Calculated properties

## GaAlNP (space group P3m1)
PBEsol results
remark: doubtful
G_VRH: 54.66 GPa
E_VRH: 140.6 GPa
C11: 169.9 GPa
C12: 75.40 GPa
C13: 60.50 GPa
C33: 267.9 GPa

## ScSi₂TaO₈ (space group I4̄m2), uniaxially strained by -2% along [001]
HSE06 results
theoretical lowest direct bandgap: 5.485 eV

## TiMoAl₆ (space group P4/mmm)
r²SCAN results
electronic density of states at the Fermi level N(EF): 0.236 states/eV per atom

## paratellurite (TeO₂), -1.5% biaxial strain parallel to (100)
PET-OMAD-S (machine-learned potential) results
energy relative to the unstrained structure: 1.727 meV per atom
average of the two in-plane principal stresses (tension taken as positive): -1.381 GPa

## MoTa₃O₈ (space group Cm), external pressure of 6 GPa
PBEsol results
density of states within about 0.4 eV of the Fermi energy: 0.223 states/eV per atom

## PdVSi₂ (space group Pmc2₁)
PET-OMat-S (machine-learned potential) results
enthalpy of formation: -0.4 eV atom⁻¹

## Ti₄CN₃ (space group R3̄m)
PBE results
unit cell dimension a: 3.018 Å
lattice constant c: 29.59 Å
density: 5.240 g cm⁻³
average distance from each atom to its closest neighbor: 2.127 Å
shortest N nearest-neighbour distance: 2.124 Å
first-shell N bond distance (max.): 2.158 Å

## Ba₃HfSn₂O₉ (space group P4/mmm)
SevenNet-0+D3(BJ) (machine-learned potential) results
enthalpy of formation: -2.8 eV atom⁻¹

## Pd₈In₃Sb (space group P6̄m2)
AM05 results
density of states within about 0.4 eV of the Fermi energy: 0.432 states/eV per atom

## HfGeO₄ (space group P2₁/c)
PBE results
polycrystalline transverse sound velocity: 3.703 km s⁻¹
θD from elastic constants: 549.1 K

## ZrSnS3Se (space group P3m1)
r2SCAN+rVV10 results
average electron effective mass: 0.57 m_0

## CoMoSi₄ (space group Cmme)
LDA results
density of states within about 0.4 eV of the Fermi energy: 0.477 states/eV per atom

## ordered Ge₁.₅Si₁.₅N₄ (space group R3̄m)
PET-MAD-S 1.6 (machine-learned potential) results
G_VRH: 215.8 GPa
E_VRH: 515.0 GPa
C11: 614.4 GPa
C12: 142.1 GPa
C13: 89.91 GPa
C33: 645.8 GPa

## Mg₂ReB₆ (space group P6/mmm)
PET-OMat-S (machine-learned potential) results
bulk modulus: 184 GPa

## B2 NiAl (space group Pm3̄m), external pressure of 4 GPa
r²SCAN results
density of states within about 0.2 eV of the Fermi energy: 0.388 states/eV per atom
average vF: 7.718 10⁵ m/s
melting temperature Tm: 2261 K
measured: NiAl (Pm-3m) at ambient pressure: melting point = 1955 K (differential thermal analysis)

## Na₄FeO₃ (space group Cc), NSP calculation
PBEsol results
V/N: 14 A^3/atom
measured: Na4FeO3 (Cc): volume = 14.99 Å³/atom (diffraction)

## MoSi2C3 (space group P3m1), +1% biaxial strain in the (0001) plane
r²SCAN results
theoretical electronic band gap: 0.0 eV

## rutile NbO₂, external pressure of 6 GPa
optB88-vdW results
theoretical electronic band gap: 0.0 eV
measured: NbO2 (I41/a) at ambient pressure: band gap = 0.88 eV

## InGaS₃ (space group R3c)
PBE results
V/N: 21 A^3/atom

## ordered CdS₀.₂₅Se₀.₂₅Te₀.₅ (space group Pm), +1.5% biaxial strain parallel to (001)
Stillinger-Weber (force field) results
remark: without LO-TO splitting
highest phonon wavenumber at q = 0 (without LO–TO splitting): 336 cm-1

## ordered Ga₀.₆₂₅Al₀.₃₇₅Te (space group P3m1)
PET-OMat-S+D3(BJ) (machine-learned potential) results
C44: 9.87 GPa
Poisson's ratio νH in the Hill approximation: 0.189

## TiO₂ (space group Pnma)
PBEsol results
unit cell dimension a: 5.914 Å
lattice constant b: 3.720 Å
lattice constant c: 9.028 Å
density: 2.671 g cm⁻³
average distance from each atom to its closest neighbor: 1.825 Å
minimum pair distance r_min around Ti sites: 1.771 Å
measured: TiO2 (rutile, P42/mnm): density = 4.2 g/cm³

## TaN (space group P6₃/mmc), using the MoN cell parameters
PBEsol results
remark: doubtful
average vF: 5.056 10⁵ m/s

## ordered Sc₀.₅Al₀.₅N (space group I4₁/amd)
r²SCAN results
theoretical lowest direct bandgap: 1.547 eV

## ordered GeS₀.₂₅Se₀.₇₅ (space group P1̄)
r²SCAN results
theoretical electronic band gap: 1.1 eV
measured: GeS0.25Se0.75 (alloy, Pnma): band gap = 1.27 eV (nanostructure, diffuse reflectance)

## Ti2TaNbAl12 (space group Pmmm), -2% uniaxial strain along [100]
PBEsol results
density of states within about 0.4 eV of the Fermi energy: 0.298 states/eV per atom
energy relative to the unstrained structure: 3.724 meV per atom
σ (uniaxial, tension positive): -3.634 GPa

## B20 CoSi
AM05 results
remark: without LO-TO splitting
highest phonon wavenumber at q = 0 (without LO–TO splitting): 447 cm-1
measured: highest zone-centre phonon = 423.4 cm⁻¹ (B20 cubic, single crystal, 40 K, inelastic neutron scattering)

## SrFeInF₇ (space group C2/c)
PBE+U results
largest on-site spin moment: 3.770 Bohr magnetons

## Nb₆Co₁₁B₅ (space group C2/m)
PBE results
largest on-site spin moment: 1.270 Bohr magnetons

## TaVN₂ (space group P6̄)
PW91 results
remark: doubtful
density of states within about 0.4 eV of the Fermi energy: 0.254 states/eV per atom

## ordered Hf₀.₅Zr₀.₅GeO₄ (space group Pmm2)
PBE+D3(BJ) results
enthalpy of formation: -2.4 eV atom⁻¹

## TaNbWC₃ (space group P3m1), -0.5% biaxial strain parallel to (0001)
optB86b-vdW results
theoretical electronic band gap: 0.0 eV